DFT results

r²SCAN predicts that Pt$_{2}$WMg (P4/mmm) has a DOS within ~0.2 eV of E$_{F}$ of 0.483 states/eV per atom, a directionally averaged bare plasma frequency of 6.001 eV, a Drude plasma frequency for light polarized in the basal plane of 6.367 eV, a c-axis unscreened plasma energy of 5.192 eV, a directionally averaged resistivity–mean free path product of 9.898 10⁻¹⁶ Ω m² and an in-plane ρ$_{0}$ × λ (⊥ c) of 9.216 10⁻¹⁶ Ω m².
r²SCAN gives yttrium scandate (YScO$_{3}$) (Imma) a volume of 13 Å³ per atom.
PBEsol gives BaMg2O3 (Immm) (at 12 GPa) a low-frequency dielectric constant of 13.
r²SCAN gives CuLuSi (P6$_{3}$mc) (+1% biaxial strain in the (0001) plane) a unit-cell edge length a of 4.151 Å, a lattice constant c of 6.909 Å, a mass per unit volume of 8.586 g/cm3, an average nearest-neighbour interatomic distance of 2.560 Å, a minimum first-shell coordination distance d$_{min}$ of Si of 2.436 Å and a longest center-to-vertex distance in the Si coordination polyhedron of 2.436 Å.
PBEsol predicts that CdFeCs$_{2}$C$_{6}$N$_{6}$ (Fm$\bar{3}$m) (at 8 GPa) (remark: without LO-TO splitting) has a top zone-centre optical mode of 2278 cm⁻¹.
HSE06 predicts that ordered In$_{0.25}$Ga$_{0.75}$P$_{0.5}$Sb$_{0.5}$ (C2) has a maximum zone-centre phonon frequency ω$_{max}$ of the modelled cell of 354.0 cm⁻¹ and an enthalpy of mixing ΔH$_{mix}$ from the I$\bar{4}$2d end members In$_{2}$PSb and Ga$_{2}$PSb of 10.71 meV atom⁻¹.
PBEsol gives delafossite AgInO2 (R-3m) (+1% uniaxial strain along [11-20]) a lowest optical phonon frequency at Γ (imaginary shown as negative) of 83.20 cm⁻¹.
PET-OMAD-S (machine-learned potential) gives CuLi$_{2}$PS$_{4}$ (I$\bar{4}$) a volume of 18 Å³ per atom.
HSE06 predicts that SiGe3O8 (P-4) (+2.4% biaxial strain in the (001) plane, other dimensions held) has a computed E$_{g}$ (direct) of 6.100 eV, a strain energy per atom of 3.326 meV atom⁻¹ and a mean in-plane normal stress in the tension-positive convention of 1.363 GPa.
PBEsol gives ordered Zr$_{0.5}$Hf$_{0.5}$Ru (Fm$\bar{3}$m) (on the lattice of ZrNbRu2) a resistivity ρ at 300 K of 6 μΩ-cm.
rVV10 predicts that gallium(III) sulfide (Ga$_{2}$S$_{3}$) (Cmc2$_{1}$) has a volume of 21 Å³ per atom. As measured, Ga2S3 (Cc) has a volume of 21.34 Å³/atom (294 K, diffraction).
PBEsol predicts that Ag4Au2TaNbSe8 (P-4m2) has a C$_{33}$ of 69.01 GPa, a C$_{44}$ of 10.47 GPa, a maximum zone-centre phonon frequency ω$_{max}$ of the modelled cell of 279.7 cm⁻¹, a Hill-averaged Poisson ratio of 0.292, a speed of sound (longitudinal, polycrystalline) of 2.707 km/s and an isotropic aggregate V$_{S}$ of 1.466 km/s.
PBEsol predicts that AlGa$_{2}$NP$_{2}$ (P3m1) (+1% biaxial strain in the (0001) plane) (remark: without LO-TO splitting) has a top zone-centre optical mode of 673 cm⁻¹.
optB88-vdW predicts that W$_{2}$TaN$_{3}$ (R32) has a heat of formation of -0.6 eV per atom.
PET-OMat-S (machine-learned potential) predicts that PdAuSb (F$\bar{4}$3m) has a lowest optical phonon frequency at Γ (imaginary shown as negative) of 82.59 cm⁻¹.
PET-OMat-S (machine-learned potential) predicts that Sn$_{2}$CdPbSb$_{4}$ (I$\bar{4}$) (+0.8% biaxial strain in the (001) plane) has a volume of 39 Å³ per atom.